| Formula | Space group | Case | Theory | Remark | Result | observed |
|---|---|---|---|---|---|---|
| SnGeSi<sub>2</sub>O<sub>8</sub> | Cmm2 | -1% (001) biaxial strain | DFT-PBE | - | electron effective mass 0.28 m_0 | - |
| SnSi<sub>3</sub>O<sub>8</sub> | C2 | uniaxially strained by +1% along [001] | DFT (LDA) | - | calculated bandgap 3.5 eV | - |
| WMo<sub>4</sub>S<sub>10</sub> | Cm | +3% (100) biaxial strain | GLLB-SC | - | directional harmonic mean hole mass ⟨1/m<sub>h</sub>*⟩⁻¹ 0.695 m_0 | - |
| W<sub>3</sub>MoS<sub>4</sub>Se<sub>4</sub> | Cm | -1.6% (100) biaxial strain | SevenNet-l3i5+D3(BJ) (machine-learned potential) | - | volume per atom 18 Å3/atom | - |
| IrCo<sub>3</sub>Si<sub>4</sub> | R3 | - | RPBE | doubtful: it includes the strain energy of another functional's geometry | heat of formation -0.5 eV atom⁻¹ | - |
| sinoite (disilicon dinitride oxide) | - | - | GW (G0W0 from PBE) | - | calculated bandgap 7.0 eV | - |
| KRbMn<sub>2</sub>F<sub>6</sub> | Fm-3m | +2.25% biaxial strain in (001), no Poisson relaxation | DFT-PBE | - | largest local magnetic moment (spin contribution) 4.418 μ_B; E<sub>strained</sub> − E<sub>unstrained</sub> 5.647 meV per atom; average of the two in-plane principal stresses (tension taken as positive) 2.867 GPa | - |
| Ga<sub>2</sub>SeS | P6<sub>3</sub>mc | uniaxially strained by +1% along [1-100] | PBEsol+D3 | - | calculated bandgap 1.0 eV | - |
| β-elemental tin | - | +1% (001) biaxial strain | DFT-PBE | - | a 5.991 Å; lattice constant c 3.206 Å; ρ 6.851 g/cm3; average nearest-neighbor distance 3.101 Å; shortest Sn–neighbor distance in the first coordination shell 3.101 Å; longest center-to-vertex distance in the Sn coordination polyhedron 3.206 Å | unstrained Sn (white tin, I41/amd): a = 5.82, c = 3.17 Å (298 K), density 7.3 g/cm³ (293 K) |
| R8 elemental silicon | R-3 | - | SevenNet-0 (machine-learned potential) | without LO-TO splitting | highest Γ-point phonon frequency 336 cm-1 | Si (diamond cubic, Fd-3m): highest zone-centre phonon 520 cm⁻¹ (single crystal, micro-Raman) |
| Ga<sub>4</sub>NSb<sub>3</sub> | Amm2 | - | DFT (LDA) | - | DOS within ~0.2 eV of E<sub>F</sub> 0.313 states/eV per atom | - |
| Al<sub>3</sub>NPSb | P3m1 | uniaxially strained by +1.5% along [11-20] | MACE-MPA-0 (machine-learned potential) | - | E<sub>strained</sub> − E<sub>unstrained</sub> 0.677 meV per atom; σ<sub>uniaxial</sub> (tensile > 0) 0.758 GPa | - |
| BaCaHf2O6 | Amm2 | - | DFT-r2SCAN | - | calculated bandgap 4.3 eV | - |
| Hf<sub>2</sub>GeSiO<sub>8</sub> | I-4 | - | vdW-DF-cx | - | calculated bandgap 4.5 eV | - |
| Y<sub>2</sub>NAs | P3m1 | - | DFT-PBEsol | - | volume per atom 24 Å3/atom | - |
| NiCu | C2/m | - | PW91 | - | calculated bandgap 0.0 eV | - |
| NbMo | Pm-3m | - | DFT-PBEsol | - | ρ 9.649 g/cm3; average nearest-neighbor distance 2.764 Å; a 3.191 Å; Nb-site bond length averaged over the 8 nearest neighbours 2.764 Å | - |
| L10 NiFe | P4/mmm | uniaxially strained by -0.75% along [001] | DFT-PBEsol | - | magnetic moment per atom 1.6 Bohr magnetons per atom | unstrained Fe0.5Ni0.5 (alloy, Fm-3m): saturation moment per atom 1.65 μB (magnetisation) |
| MoTiSe2Te2 | P3m1 | - | rev-vdW-DF2 | - | heat of formation -0.6 eV atom⁻¹ | - |
| CuAuO<sub>2</sub> | R-3m | at 6 GPa | DFT-PBE | - | a 2.991 Å; lattice constant c 18.20 Å; ρ 10.33 g/cm3; average nearest-neighbor distance 2.007 Å | - |
| NaMgAs | P4/nmm | uniaxially strained by -1% along [100] | PET-OMat-S+D3(BJ) (machine-learned potential) | - | volume per atom 22 Å3/atom | unstrained NaMgAs (P4/nmm): volume 23.18 Å³/atom (diffraction) |
| SnZrSi2O8 | P3m1 | - | DFT-PBEsol | - | ρ 2.454 g/cm3; average nearest-neighbor distance 1.736 Å; a 5.524 Å; lattice constant c 10.09 Å; Zr-site bond length averaged over the 4 nearest neighbours 1.911 Å | - |
| β-iron(II) sulphate | - | uniaxially strained by +1% along [001] | DFT-PBEsol | - | volume per atom 12 Å3/atom | unstrained FeSO4 (Pnma): volume 11.81 Å³/atom (293 K, diffraction) |
| 1T-cobalt ditelluride | - | - | r2SCAN+rVV10 | - | DOS within ~0.2 eV of E<sub>F</sub> 0.449 states/eV per atom; mean carrier speed at the Fermi energy 6.246 10⁵ m/s | - |
| CeB<sub>5</sub>C | P4mm | - | MACE-MPA-0 (machine-learned potential) | - | shear modulus (VRH average) 103.5 GPa; modulus of elasticity (Hill average) 267.5 GPa; c<sub>11</sub> 445.1 GPa; c<sub>12</sub> 113.0 GPa; c<sub>13</sub> 84.62 GPa; c<sub>33</sub> 475.8 GPa | - |
| GaSBr | - | nanosheet | DFT-PBEsol | without LO-TO splitting | highest Γ-point phonon frequency 345 cm-1 | - |
| KAuO<sub>2</sub> (potassium aurate(III)) | Cmcm | in the KCuO<sub>2</sub> lattice | DFT-PBEsol | - | average nearest-neighbor distance 2.106 Å; Au-site bond length averaged over the 4 nearest neighbours 1.975 Å | - |
| Sc4In3N7 | R-3m | R-3m order with 14% unlike pairs | DFT-r2SCAN | doubtful: it includes the strain energy of another functional's geometry | heat of formation -1.2 eV atom⁻¹ | - |
| H<sub>2</sub>HfMoO<sub>6</sub> | R-3 | - | PET-MAD-S 1.6 (machine-learned potential) | - | wavenumber of the lowest-lying optical phonon at the Brillouin zone centre (negative if imaginary) -1520 cm-1 | - |
| CuS2 | Pa-3 | started as Pa-3 | r2SCAN+D3(BJ) | - | DOS within ~0.4 eV of E<sub>F</sub> 0.458 states/eV per atom | - |
| MgHgS<sub>2</sub> | R3m | -1.2% (0001) biaxial strain | HSE06@PBE | - | calculated minimum direct band gap 1.746 eV | - |
| In<sub>2</sub>SeS | P-6m2 | - | PBE+D3(BJ) | - | calculated minimum direct band gap 0.442 eV | - |